Calculated properties

crystal & symmetry & case & method & remark & valence band maximum below the vacuum level [eV] & observed \\
\hline
zirconium disulfide (ZrS$_2$) & R$\bar{3}$m & isolated sheet, 3 layers & vdW-DF3-opt1 & - & 6.5 & ZrS2 (P-3m1): ionisation energy 6.9 eV (single crystal, (001) face, photoemission threshold) \\
CdCsAs & P4/nmm & (100) surface, 11.5 Å film & HISS & - & 3.3 & - \\
Ag$_2$SrTe$_2$ & P$\bar{3}$m1 & (10$\bar{1}$1) surface, 7.1 Å film & PBEsol & - & 4.5 & - \\
AlGa$_2$AsSe$_3$ & Cm & (010) surface, 9.7 Å film & r2SCAN & doubtful: the cell's symmetry or starting geometry may have kept it from a lower structure & 5.5 & - \\
ordered HfPtS$_{1.5}$Se$_{2.5}$ & Cm & isolated sheet, 1 layer & optB88-vdW & doubtful & 5.6 & - \\
ordered Cd$_{0.75}$Zn$_{0.25}$S$_{0.5}$Te$_{0.5}$ & P3m1 & (11$\bar{2}$0) surface, 6.4 Å film & r2SCAN & - & 5.9 & - \\
ScSe$_2$ & - & Ti$_{\mathrm{Sc}}$ in a sheet, 1 in 12 & HISS & - & 6.4 & - \\
Li2TlAsS4 & I-42m & (100) surface, 6.6 Å film & r2SCAN & - & 6.3 & - \\
PtHf$_3$S$_8$ & - & neutral V$_{\mathrm{S}}$ (site 2 of 4) in a sheet, 36-atom cell & HSE06 & - & 6.4 & - \\
cesium hexafluoroiodate(V) (CsIF$_6$) & R$\bar{3}$ & (11$\bar{2}$0) surface, 12.2 Å film & AM05 & - & 7.5 & - \\
SiSTe & P2$_1$/c & isolated sheet, 1 layer & LDA & - & 5.9 & - \\
ordered Hf$_{0.5}$Ti$_{0.5}$SSe & Pm & isolated sheet, 1 layer & rVV10 & - & 5.7 & - \\
HfS2 & - & Nb substituting for Hf in a sheet, 1 in 16 & HISS & doubtful & 6.7 & - \\
CuGeNO & Pmc2$_1$ & (010) surface, 13.5 Å film & TASK & - & 5.2 & - \\
layered perovskite potassium tetrafluoronickelate(II) & - & (001) surface, 13.0 Å film & sX-LDA & not the ground state & 7.9 & - \\
Sn$_7$CdO$_8$ & Pmm2 & isolated sheet, 2 layers & LDA & doubtful & 4.6 & - \\
MgCaP$_2$Se$_6$ & R3 & isolated sheet, 3 layers & r2SCAN+D3(BJ) & - & 6.5 & - \\
CdCa$_2$AsSb & Cmc2$_1$ & (100) surface, 8.8 Å film & WC & - & 3.4 & - \\
LiTl2TiCl6 & R-3 & (10-10) surface, 6.0 Å film & r2SCAN & - & 4.9 & - \\
ordered W$_{0.5}$Mo$_{0.5}$SSe & P2/m & isolated sheet, 1 layer & HISS+SOC & doubtful & 6.3 & - \\
Tl$_2$CaBr$_4$ & C2/m & (100) surface, 18.3 Å film & r2SCAN+SOC & - & 6.4 & - \\
YTaIr2Sb2 & Pmn21 & (100) surface, 11.2 Å film & r2SCAN & - & 4.0 & - \\
ordered Hf$_{0.5}$Zr$_{0.25}$Ti$_{0.25}$Se$_2$ & P2 & isolated sheet, 2 layers & LDA & - & 5.7 & - \\
TaZrN$_3$ & Pnma & (001) surface, 12.0 Å film & HLE17 & - & 6.2 & - \\
LaBaS$_2$F & P4/nmm & (100) surface, 8.3 Å film & r2SCAN & - & 5.2 & - \\
Pd$_2$Se$_3$ & Cmcm & isolated sheet, 3 layers & r2SCAN+D3(BJ) & - & 4.9 & - \\
SrYCuSe3 & P21/m & (001) surface, 8.7 Å film & PBEsol & - & 4.6 & - \\
AlIrF$_6$ & R$\bar{3}$ & (10$\bar{1}$0) surface, 7.1 Å film & r2SCAN+rVV10 & - & 7.2 & - \\
ordered In$_{0.5}$Al$_{0.5}$As & P3m1 & (11$\bar{2}$0) surface, 16.6 Å film & HSE06 & - & 5.4 & - \\
InSnRbCl$_6$ & P312 & (11$\bar{2}$0) surface, 14.1 Å film & optB88-vdW & - & 7.0 & - \\
LiYF4 & I41/a & (001) surface, 8.0 Å film & r2SCAN+SOC & - & 9.2 & - \\
WC-type ZrSe & - & (11$\bar{2}$0) surface, 15.9 Å film & MS-PBEl & - & 3.2 & - \\